Mn2 O3 Sr1 (Cmmm, #65) | revPBE | density of states N(E) averaged over approximately E_F ± 0.2 eV 0.366 states/eV per atom | spin polarization ratio near the Fermi energy -34.52 % | highest spin moment of any atom 2.855 μ_B
ordered CeSn0.5Si0.5O4 (I-4m2, #119), under biaxial strain of -2% in the (110) plane | PBE | strain energy 6.320 meV/atom | average of the two in-plane principal stresses (tension taken as positive) -3.572 GPa
ordered Ga0.6Al0.4N (I-4m2, #119) | HSE06 | theoretical E_g^dir 3.900 eV; vs lab value: Ga0.6Al0.4N (alloy, wurtzite, P63mc): band gap = 4.22 eV (film, 295 K, optical transmission)
6H-ZnS (P63mc, #186) | PBE | a 3.848 Å | c-axis length 18.88 Å | density 4.011 g/cm³ | average nearest-neighbor distance ⟨d_NN⟩ 2.357 Å; vs lab value: a = 3.82, c = 18.71 Å (6H), density = 4.099 g/cm³ (6H)
Ir5 Ru3 (Amm2, #38), under biaxial strain of -1.2% in the (001) plane | r2SCAN | average volume per atom 13.8 Å^3/atom
Nb1 Ti2 (P-3m1, #164) | PBEsol (remark: doubtful: it includes the strain energy of another functional's geometry) | formation enthalpy 0.12 eV/atom
PtTe2 (P-3m1) | PBE | average volume per atom 25.9 Å^3/atom; vs lab value: volume = 24.43 Å³/atom (diffraction)
ordered Hf0.4Zr0.6S2, atomically thin sheet | HSE06@PBE | theoretical E_gap 2.21 eV